Computed values

GGA-PBEsol run on tetragonal Sc2Te (P4/nmm) finished: elastic stiffness coefficient c33 = 74.80 GPa, elastic stiffness coefficient c44 = 46.44 GPa, νH = 0.250, polycrystalline longitudinal elastic wave velocity vl = 4.738 km s⁻¹, transverse elastic wave velocity in the polycrystal = 2.735 km s⁻¹, elastic-constant Debye temperature TD = 311.4 K
r²SCAN run on monoclinic Cu2Te2S (C2/m), under biaxial strain of +1.5% in the (001) plane finished: density of electronic states g(E) within roughly 0.2 eV on either side of the Fermi level = 0.423 states/eV per atom, energy relative to the unstrained structure = 1.701 meV per atom, average in-plane normal stress (+ tensile, − compressive) = 0.737 GPa
r2SCAN+D3(BJ) run on trigonal HfTi4S3Se7 (P3m1) finished: lowest optical phonon frequency at Γ (imaginary shown as negative) = 15.36 1/cm
vdW-DF3-opt2 run on Na2AuBr (Fm-3m) finished: hole effective mass (harmonic mean over directions) = 0.336 m₀, G_Hill = 9.30 GPa, aggregate Young's modulus Y (VRH) = 24.74 GPa, elastic stiffness coefficient c11 = 56.65 GPa, elastic stiffness coefficient c12 = 8.08 GPa
GW (G0W0@HSE06) run on tetragonal Ba4PbO5 (I4) finished: computed Eg = 3.76 eV
GGA-PBEsol run on Ru (Fm-3m) finished: incompressibility = 344 GPa; vs lab value: Ru (P63/mmc): bulk modulus 320.8 GPa (298 K, isothermal)
r²SCAN run on tetragonal Ti2CuPd5 (I4/mmm), under biaxial strain of -1.2% in the (001) plane finished: spin polarisation in the vicinity of the Fermi level = 83.01 %, largest local magnetic moment (spin contribution) = 0.546 μB, energy relative to the unstrained structure = 3.224 meV per atom, average in-plane normal stress (+ tensile, − compressive) = -3.066 GPa
GGA-PBEsol run on BiInS2 (R3m) finished: incompressibility = 35 GPa
r2SCAN0 run on trigonal KPtO6I (P312), +1.5% biaxial strain parallel to (11-20), zero out-of-plane strain finished: computed direct band gap = 4.796 eV
r2SCAN+rVV10 run on β-PbO finished: a-axis lattice constant = 5.931 Å, unit-cell parameter b = 5.509 Å, c lattice constant = 4.706 Å, crystallographic density Dx = 9.642 g/cm³, mean NN distance = 2.226 Å, mean interatomic distance between lead and its 4 nearest neighbouring atoms = 2.353 Å; vs lab value: a = 5.893, b = 5.49, c = 4.753 Å (orthorhombic beta, powder, 295 K, Pbcm setting, neutron diffraction, on the paper's own axes), density 9.66 g/cm³ (yellow)
r2SCAN+rVV10 run on trigonal ZrMo3Se2Te6 (P3m1) finished: lowest optical phonon frequency at Γ (imaginary shown as negative) = 13.66 1/cm
r²SCAN run on tetragonal Ba2ZrTiN4 (P4mm) finished: a-axis lattice constant = 4.065 Å, c lattice constant = 8.286 Å, crystallographic density Dx = 5.698 g/cm³, mean NN distance = 2.190 Å
r²SCAN run on triclinic Al3GaO4 (P1), uniaxial strain ∥ [001]: +2.4% finished: longest Ga–neighbour distance in the first coordination sphere = 1.948 Å, strain averaged over the two transverse directions = -0.770 %
r2SCAN0 run on rhombohedral MgZnAsI (R-3m) finished: computed Eg = 2.54 eV
GGA-PBEsol run on monoclinic Mg3PBrI2 (Pm) (remark: without LO-TO splitting) finished: maximum zone-center phonon frequency (no LO-TO splitting) = 416 1/cm
SevenNet-l3i5 (machine-learned potential) run on tetragonal Ti4Zr (I4/m) (remark: doubtful: it relaxed to a cell whose proportions differ from the given one's by over 8%) finished: E_f = 0.01 eV per atom